rhombohedral rubidium indium bismuth iodide Rb2InBiI6 (space group R3) was studied in PET-OMAD-S (machine-learned potential), where its cell volume per atom equals 46.4 Å³/atom.
rhombohedral vanadium palladium carbide V2Pd2C (space group R-3m) was studied in HSE06 hybrid DFT, where its cell volume per atom equals 12.2 Å³/atom.
Within rev-vdW-DF2, HfZr2C3 (space group P3m1) is found to have a cell volume per atom of 16.0 Å³/atom.
trigonal tin lead silicide SnPb6Si (space group P3m1) was studied in GGA-PBEsol, where its cell volume per atom equals 37.3 Å³/atom.
Within PBEsol0, rhombohedral Ga2In3P2As3 (space group R3m) is found to have a cell volume per atom of 24.4 Å³/atom.
rhombohedral copper germanide Cu5Ge (space group R32) was studied in SOGGA, where its cell volume per atom equals 11.8 Å³/atom.
rhombohedral Sc2Se3 (scandium(III) selenide) (space group R-3) was studied in DFT-LDA, where its cell volume per atom equals 23.1 Å³/atom.
hexagonal AuCu5 intermetallic (space group P-62m) was studied in r2SCAN+SOC, where its cell volume per atom equals 12.5 Å³/atom.
Al2CO (space group I-42d) (-1% uniaxial strain along [100]) was studied in PET-OMAD-S (machine-learned potential), where its cell volume per atom equals 11.2 Å³/atom.
tetragonal Al4AsSb3 (space group I-42m) was studied in GGA-PBEsol (remark: doubtful), where its cell volume per atom equals 27.6 Å³/atom.
As measured, unstrained Cu (Fm-3m) has a volume of 11.58 Å³/atom (diffraction). Within r2SCAN+D3(BJ)-ATM, Cu (space group Fm-3m) (-2% uniaxial strain along [001]) is found to have a cell volume per atom of 11.3 Å³/atom.
Within r2SCAN+rVV10, rhombohedral TiFe3CoAu intermetallic (space group R3m) (remark: doubtful) is found to have a cell volume per atom of 13.1 Å³/atom.
Sn3Ge4C (space group P3m1) (+2% uniaxial strain along [0001]) was studied in r2SCAN meta-GGA, where its cell volume per atom equals 24.3 Å³/atom.
cubic francium thallium gallium chloride Fr2TlGaCl6 (space group Fm-3m) was studied in HSE06 hybrid DFT, where its cell volume per atom equals 32.9 Å³/atom.
hexagonal cesium yttrium thallium selenide CsY2TlSe4 (space group P-6m2) was studied in MACE-MPA-0 (machine-learned potential), where its cell volume per atom equals 31.7 Å³/atom.
Within HISS, monoclinic IrTeS2 (space group C2/m) is found to have a cell volume per atom of 21.0 Å³/atom.